## AlInPAs (space group R3m, #160), -0.5% biaxial strain in the (0001) plane
DFT (PBEsol) results
calculated direct gap E_g,dir: 0.746 eV

## tetragonal TiCaO3 (space group I4/mcm, #140), +2% biaxial strain in the (001) plane
rigid-ion Morse (force field) results
volume: 11.6 Å^3/atom
experimental value: unstrained TiCaO3 (I4/mcm): volume = 11.76 Å³/atom (298 K, diffraction)

## ZrHfBa2O6 (space group Fm-3m, #225), -1% biaxial strain in the (001) plane
DFT (PBEsol) results
volume: 14.3 Å^3/atom

## zinc blende AlP (space group F-43m, #216), -1.6% biaxial strain in the (111) plane
DFT (PBE) results
calculated band-gap energy: 1.49 eV
experimental value: unstrained AlP (F-43m): band gap = 2.5 eV (0 K)

## Zn3MgO4 (space group P3m1, #156), -3% biaxial strain in the (0001) plane
PBE+D4 results
electron effective mass: 0.21 m₀

## Si2CGe (space group Cm, #8), +2% biaxial strain in the (010) plane
DFT (PBEsol) results
a: 12.85 angstrom
unit-cell parameter b: 3.385 angstrom
cell length c: 6.243 angstrom
mass per unit volume: 3.805 g/cm³
average nearest-neighbor distance: 2.054 angstrom
min. Ge–1NN distance: 2.289 angstrom

## ZnCoTe2 (space group P-4m2, #115), +3% biaxial strain in the (001) plane
PBEsol+U results
calculated band-gap energy: 1.35 eV

## ReTiS2Se2 (space group P3m1, #156), on the lattice of SnReS2Se2
r²SCAN+rVV10 results
total magnetic moment per atom: 0.09 Bohr magnetons per atom

## AlB7P8 (space group P-6m2, #187), at 6 GPa
GFN1-xTB (tight binding) results
calculated band-gap energy: 0.00 eV

## SnTiSr2O6 (space group I4/m, #87), -0.75% uniaxial strain along [001]
rigid-ion Morse (force field) results
remark: doubtful
E_strained − E_unstrained: 0.462 meV atom⁻¹
uniaxial normal stress (compression negative): -1.557 GPa

## Mn3PtZn4 (space group Cmmm), spins alternating (100) planes
DFT (PBE) results
total magnetic moment per atom: 0.00 Bohr magnetons per atom

## PtVSe4 (space group C2/m, #12), -1.6% biaxial strain in the (100) plane
PBE+D3(BJ) results
longest V–neighbour distance in the first coordination sphere: 2.500 angstrom
relative change in the (100) interplanar spacing: 1.844 %

## VS2, sheet, +2% biaxial strain in its plane
DFT (PBE) results
average nearest-neighbor distance: 2.390 angstrom
geometric thickness (center to center of the outermost atoms): 2.961 angstrom
min. V–1NN distance: 2.390 angstrom
longest V–neighbour distance in the first coordination sphere: 2.390 angstrom

## α-W2C (space group P-3m1), -1.6% biaxial strain in the (0001) plane
DFT (PBEsol) results
volume: 12.1 Å^3/atom

## alpha-Sn, at 0.5 GPa
PET-MAD-S 1.6 (machine-learned potential) results
volume: 35.2 Å^3/atom
experimental value: Sn (Fd-3m) at ambient pressure: volume = 34.19 Å³/atom (diffraction)

## Al2SiO5 (space group Pnnm, #58)
PBEsol+D3 results
calculated direct gap E_g,dir: 4.992 eV
experimental value: band gap = 9.2 eV (andalusite, 300 K, normal-incidence specular reflectance)